At the DFT (PBE) level, Al4N3F3 (space group C2) (-1% biaxial strain in the (001) plane) shows a unit cell dimension a of 9.382 Å, a lattice parameter b of 4.590 Å, a unit cell dimension c of 5.261 Å, a density ρ of 3.493 g/cm3, a mean nearest-neighbour (NN) spacing of 1.881 Å and a minimum distance from Al to its nearest neighbors of 1.845 Å. At the DFT (PBEsol) level, CrMoN5Nb3 (space group P3m1) shows a unit cell dimension a of 2.883 Å, a unit cell dimension c of 13.88 Å, a density ρ of 8.253 g/cm3, a mean nearest-neighbour (NN) spacing of 2.154 Å, a minimum distance from Cr to its nearest neighbors of 2.088 Å and a longest Cr–neighbour distance in the first coordination sphere of 2.088 Å. At the DFT (PBEsol) level, HfNbO8Zr2 (space group P-4m2) (at 12 GPa) shows a unit cell dimension a of 3.513 Å, a unit cell dimension c of 9.959 Å, a density ρ of 7.862 g/cm3, a mean nearest-neighbour (NN) spacing of 2.060 Å, a minimum distance from Zr to its nearest neighbors of 2.067 Å and a longest Zr–neighbour distance in the first coordination sphere of 2.068 Å. According to DFT (PBEsol), CSi7 (space group Cm) has a unit cell dimension a of 12.13 Å, a lattice parameter b of 3.628 Å, a unit cell dimension c of 6.343 Å, a density ρ of 2.521 g/cm3, a mean nearest-neighbour (NN) spacing of 2.129 Å and a lattice angle β of the conventional cell of 100.1 °. According to DFT (PBE), CdZnGa4O8 (space group C2/m) (-0.5% biaxial strain in the (001) plane) has a unit cell dimension a of 10.36 Å, a lattice parameter b of 6.120 Å, a unit cell dimension c of 6.001 Å, a density ρ of 6.152 g/cm3, a mean nearest-neighbour (NN) spacing of 1.957 Å and a minimum distance from Zn to its nearest neighbors of 2.099 Å. At the DFT-LDA level, AsBrNaY (space group R3m) shows a unit cell dimension a of 4.123 Å, a unit cell dimension c of 20.62 Å, a density ρ of 4.378 g/cm3, a mean nearest-neighbour (NN) spacing of 2.841 Å, a minimum distance from Y to its nearest neighbors of 2.721 Å and a longest Y–neighbour distance in the first coordination sphere of 3.046 Å. According to DFT (r2SCAN), GeTiW (space group P-62m) (-0.5% biaxial strain in the (11-20) plane) has a unit cell dimension a of 7.011 Å, a unit cell dimension c of 3.290 Å, a density ρ of 10.77 g/cm3, a mean nearest-neighbour (NN) spacing of 2.589 Å, a minimum distance from W to its nearest neighbors of 2.491 Å and a longest W–neighbour distance in the first coordination sphere of 2.614 Å. According to DFT-LDA, AlGeO6Si (space group P2) (+1.6% biaxial strain in the (001) plane) has a unit cell dimension a of 5.283 Å, a lattice parameter b of 6.015 Å, a unit cell dimension c of 5.154 Å, a density ρ of 2.594 g/cm3, a mean nearest-neighbour (NN) spacing of 1.666 Å and a minimum distance from Ge to its nearest neighbors of 1.727 Å. At the rVV10 level, Ge5C7 (space group P3m1) shows a unit cell dimension a of 2.980 Å, a unit cell dimension c of 18.61 Å, a density ρ of 5.188 g/cm3, a mean nearest-neighbour (NN) spacing of 1.825 Å, a minimum distance from C to its nearest neighbors of 1.492 Å and a longest C–neighbour distance in the first coordination sphere of 1.934 Å. According to DFT (PBE), EuCaMn4P4 (space group P2/m) (+0.8% biaxial strain in the (001) plane) has a unit cell dimension a of 6.632 Å, a lattice parameter b of 3.831 Å, a unit cell dimension c of 6.768 Å, a density ρ of 5.173 g/cm3, a mean nearest-neighbour (NN) spacing of 2.398 Å and a minimum distance from Ca to its nearest neighbors of 2.909 Å. According to DFT (PBEsol), rock-salt AsY (space group Fm-3m) has a unit cell dimension a of 5.746 Å, a density ρ of 5.737 g/cm3, a mean nearest-neighbour (NN) spacing of 2.873 Å, a minimum distance from As to its nearest neighbors of 2.873 Å and a longest As–neighbour distance in the first coordination sphere of 2.873 Å. In experiments on AsY (Fm-3m), a = 5.786 Å (NaCl type) and the density is 5.59 g/cm³ (298 K). At the DFT (PBEsol) level, GeO8Si2Sn (space group Imm2) (at 5 GPa) shows a unit cell dimension a of 6.129 Å, a lattice parameter b of 6.264 Å, a unit cell dimension c of 5.742 Å, a density ρ of 5.656 g/cm3, a mean nearest-neighbour (NN) spacing of 1.803 Å and a minimum distance from O to its nearest neighbors of 1.755 Å. At the DFT-LDA level, Pb2BiTaO6 (space group Fm-3m) shows a unit cell dimension a of 8.414 Å, a density ρ of 10.04 g/cm3 and a mean nearest-neighbour (NN) spacing of 2.186 Å. According to DFT (r2SCAN), Sr3ZrHf2O9 (space group P4/mmm) (-2.25% biaxial strain in the (110) plane) has a unit cell dimension a of 4.108 Å, a unit cell dimension c of 12.09 Å, a density ρ of 6.968 g/cm3, a mean nearest-neighbour (NN) spacing of 2.195 Å, a minimum distance from Sr to its nearest neighbors of 2.848 Å and a longest Sr–neighbour distance in the first coordination sphere of 2.960 Å. At the DFT (PBE) level, Mg2Er3Cr13 (space group R-3m) shows a unit cell dimension a of 5.102 Å and a unit cell dimension c of 36.16 Å. According to DFT (PBE), Nb2S5 (space group C2/m) has a unit cell dimension a of 9.837 Å, a lattice parameter b of 8.314 Å, a unit cell dimension c of 6.746 Å, a density ρ of 2.651 g/cm3, a mean nearest-neighbour (NN) spacing of 2.303 Å and a lattice angle β of the conventional cell of 128.2 °. At the DFT (PBEsol) level, SnGeSeTe (space group R3m) shows a unit cell dimension a of 4.177 Å, a unit cell dimension c of 20.87 Å, a density ρ of 6.284 g/cm3, a mean nearest-neighbour (NN) spacing of 2.850 Å, a minimum distance from Ge to its nearest neighbors of 2.851 Å and a longest Ge–neighbour distance in the first coordination sphere of 2.975 Å. According to r2SCAN+D3(BJ), Br2Cu (space group C2/m) (+0.8% biaxial strain in the (001) plane) has a unit cell dimension a of 7.234 Å, a lattice parameter b of 3.487 Å, a unit cell dimension c of 6.788 Å, a density ρ of 4.976 g/cm3, a mean nearest-neighbour (NN) spacing of 2.413 Å and a minimum distance from Br to its nearest neighbors of 2.413 Å. In experiments on Br2Cu (monoclinic layered, quasi-1D chains, C2/m), a = 7.2, b = 3.5, c = 7 Å (298 K, powder XRD, on the paper's own axes). In experiments on unstrained Br2Cu (C2/m), the density is 4.71 g/cm³ (293 K). At the PBE+U level, CdCo2Zn7O10 (space group P3m1) shows a unit cell dimension a of 3.313 Å and a unit cell dimension c of 26.93 Å. At the DFT (PBE) level, CsTlClBr (space group P4mm) shows a unit cell dimension a of 4.857 Å, a unit cell dimension c of 7.297 Å, a density ρ of 4.367 g/cm3 and a mean nearest-neighbour (NN) spacing of 3.219 Å. At the DFT-LDA level, AlGaP2 (space group P3m1) (-1.5% uniaxial strain along [0001]) shows a unit cell dimension a of 3.833 Å, a unit cell dimension c of 6.201 Å, a density ρ of 3.339 g/cm3, a mean nearest-neighbour (NN) spacing of 2.335 Å, a minimum distance from P to its nearest neighbors of 2.329 Å and a longest P–neighbour distance in the first coordination sphere of 2.346 Å. At the DFT (PBE) level, Ge2O8SiW (space group Immm) shows a unit cell dimension a of 5.967 Å, a lattice parameter b of 6.278 Å, a unit cell dimension c of 6.367 Å, a density ρ of 6.756 g/cm3, a mean nearest-neighbour (NN) spacing of 1.876 Å and a minimum distance from O to its nearest neighbors of 1.798 Å. According to DFT (PBE), CoAgCu2 (space group P4/mmm) has a unit cell dimension a of 2.665 Å, a unit cell dimension c of 7.461 Å, a density ρ of 9.209 g/cm3, a mean nearest-neighbour (NN) spacing of 2.562 Å, a minimum distance from Co to its nearest neighbors of 2.528 Å and a longest Co–neighbour distance in the first coordination sphere of 2.665 Å. At the DFT (r2SCAN) level, Br5Cs3Zn (space group I4/mcm) shows a unit cell dimension a of 9.690 Å, a unit cell dimension c of 15.22 Å, a density ρ of 4.014 g/cm3 and a mean nearest-neighbour (NN) spacing of 2.966 Å. When it is measured, a = 9.633, c = 15.141 Å (X-ray diffraction).